DFT results

Calculations on copper metaborate CuB2O4 with BLYP yield a computed smallest valence-to-conduction band separation at the same k-point of 0.78 eV. Experimentally, CuB2O4 (I-42d) has an optical gap of 4.0 eV (roughly, the edge of charge-transfer absorption, at an unstated temperature).
With vdW-DF3-opt2, we obtain for kagome Fe3Sn2 a lattice constant a of 5.287 Å and a cell parameter along the c axis of 19.592 Å. In the lab, it shows a = 5.34, c = 19.8 Å.
With PBE0, we obtain for BaGd2ZnO5 (space group Pnma) a formation energy of -2.92 eV per atom.
With SCAN, we obtain for Cu3PS4 (copper thiophosphate) (space group Pmn2_1) a formation energy of -0.37 eV per atom.
Calculations on MnO4Pb2 (space group P-42_1c) with vdW-DF3-opt2 yield a cell volume per atom of 15.1 A^3/atom. Measurements on it find a volume of 14.98 Å³/atom (diffraction).
Calculations on scheelite lithium yttrium fluoride with PBE0 yield a computed smallest valence-to-conduction band separation at the same k-point of 11.06 eV. When it is measured, the optical gap is 10.5 eV (host band transition energy).
With revPBE, we obtain for chalcopyrite ZnSiAs2 (space group I-42d) a cell volume per atom of 22.6 A^3/atom.
Calculations on AuCl3 (gold trichloride) (space group P2_1/c) with PBE0 yield a computed smallest valence-to-conduction band separation at the same k-point of 3.61 eV.
Calculations on AuLa (space group Pnma) with HSE yield a lattice constant a of 7.694 Å, a b lattice parameter of 4.941 Å and a cell parameter along the c axis of 5.856 Å. Experimentally, AuLa (Pnma) has a = 7.605 Å (single crystal, 295 K, single-crystal X-ray diffraction, on the paper's own axes).
Calculations on spessartine (Al2Mn3O12Si3) with SCAN yield a C33 of 308 GPa, a C44 of 91.9 GPa and a C66 of 91.9 GPa. Experiment gives it a C44 of 95.2 GPa (spessartite, garnet, single crystal, 298 K, 95 mol% spessartite).
With LAK, we obtain for half-Heusler yttrium platinum antimonide a cell volume per atom of 24.7 A^3/atom. In the lab, it shows a volume of 23.05 Å³/atom (diffraction).
With PET-OMATPES (a learned potential that was trained on r²SCAN), at its own relaxed structure and not DFT's, we obtain for B2 RhAl (space group Pm-3m) a cell volume per atom of 13.2 A^3/atom.
With SCAN, we obtain for K2Hg(CN)4 (mercuric potassium cyanide) (space group Fd-3m) an effective isotropic shear modulus μ of 2.85 GPa, an E_iso of 8.13 GPa, an isotropic transverse contraction ratio of 0.425, a C11 of 22.7 GPa, a C12 of 15.7 GPa and a C13 of 15.7 GPa.
Calculations on euclase (AlBeHO5Si) (structure relaxed with r2SCAN+D4) with r²SCAN yield an optical permittivity ε_opt of 2.74.
With HSEsol, we obtain for CdCsGdSe3 (space group Cmcm) a cell volume per atom of 31.3 A^3/atom. Experiment gives CdCsGdSe3 (Cmcm) a volume of 31.48 Å³/atom (153 K, diffraction).
Calculations on Ce2O3 (cerous oxide) (space group P-3m1) with r²SCAN+D4 (remark: in its own antiferromagnetic order) yield a net magnetic moment μ of 0.00 Bohr magnetons per atom.
With optB88-vdW, we obtain for zinc-blende HgSe (space group F-43m) a TO phonon wavenumber at the Brillouin zone centre of 115 cm^-1. Experimentally, HgSe (F-43m) has a zone-centre TO phonon of 130 cm⁻¹ (zinc blende, 298 K, resonance Raman scattering).
Calculations on orthorhombic calcium zirconium oxide with B3LYP yield a compression modulus of 158 GPa. Experimentally, it has a bulk modulus of 154 GPa.
Calculations on Ba2InSmTe5 (space group Cmc2_1) with HSE06, corrected for spin-orbit coupling (remark: 4f levels left out) yield a computed band gap of 1.19 eV.
With LDA, we obtain for cubic RbBH4 (space group F-43m) a lattice constant a of 6.668 Å.
Calculations on beryl (Be3Al2Si6O18) with r²SCAN+rVV10 yield a lattice constant a of 9.204 Å and a cell parameter along the c axis of 9.201 Å. In the lab, Be3Al2Si6O18 (P6/mcc) shows a = 9.215, c = 9.192 Å (beryl, 298 K, X-ray diffraction).
With LAK, we obtain for Y3Ga5O12 (space group Ia-3d) a compression modulus of 170 GPa. Experimentally, it has a bulk modulus of 175 GPa (garnet, single crystal, from measured elastic constants, Brillouin scattering).
With MS2, we obtain for H-phase AlNTi2 a formation energy of -1.25 eV per atom.
Calculations on orthorhombic perovskite samarium scandate with r²SCAN0 yield a lattice constant a of 5.749 Å, a b lattice parameter of 7.935 Å and a cell parameter along the c axis of 5.495 Å. Measurements on SmScO3 (Pnma) find a = 5.759, b = 7.963, c = 5.528 Å (orthorhombic perovskite, Pnma setting, powder X-ray diffraction, on the paper's own axes).
With LAK, we obtain for sulvanite Cu3NbSe4 (space group P-43m) (on the r2SCAN structure) a computed band gap of 1.61 eV. In the lab, it shows a band gap of 2.17 eV (powder, diffuse reflectance edge).
With BLYP, we obtain for wulfenite (PbMoO4) (space group I41/a) (remark: the highest of several in any direction) a longitudinal-optical (LO) phonon frequency at the Brillouin zone center of 847 cm^-1.
Calculations on w-aluminum nitride with PBE+D3 yield an effective isotropic shear modulus μ of 121 GPa, an E_iso of 303 GPa, an isotropic transverse contraction ratio of 0.249, a C11 of 382 GPa, a C12 of 136 GPa and a C13 of 105 GPa. In experiments on it, the shear modulus is 131 GPa, the Young's modulus is 330 GPa (hexagonal), the Poisson's ratio is 0.25 (ceramic, 298 K), the C11 is 410 GPa (wurtzite, 300 K), the C12 is 149 GPa and the C13 is 100 GPa (wurtzite, 300 K).
Calculations on grossite CA2 with GGA-PBE yield a cell volume per atom of 12.8 A^3/atom. In the lab, it shows a volume of 12.40 Å³/atom (diffraction).
Calculations on SiP2O7 (space group Pa-3) with LAK (remark: without LO-TO splitting) yield a maximum zone-center phonon frequency (no LO-TO splitting) of 1365 cm^-1. In the lab, it shows a highest zone-centre phonon of 1234 cm⁻¹ (cubic, polycrystal, Ag mode, Raman spectroscopy).
Calculations on eitelite C2MgNa2O6 with revPBE+D3 yield a cell volume per atom of 10.6 A^3/atom. Experiment gives it a volume of 10.52 Å³/atom (diffraction).
Calculations on calcite-type FeBO3 (space group R-3c) with r²SCAN+U, with HSE06's ε∞ (remark: the highest polar mode's) yield a TO phonon wavenumber at the Brillouin zone centre of 1190 cm^-1.
With PET-OMATPES (a learned potential that was trained on r²SCAN), at its own relaxed structure and not DFT's, we obtain for pyrophanite (manganese(II) titanate) (space group R-3) a formation energy of -2.83 eV per atom. Measurements on it find a formation enthalpy of -1358.6 kJ/mol, or -2.8162 eV/atom (pyrophanite, 298.15 K).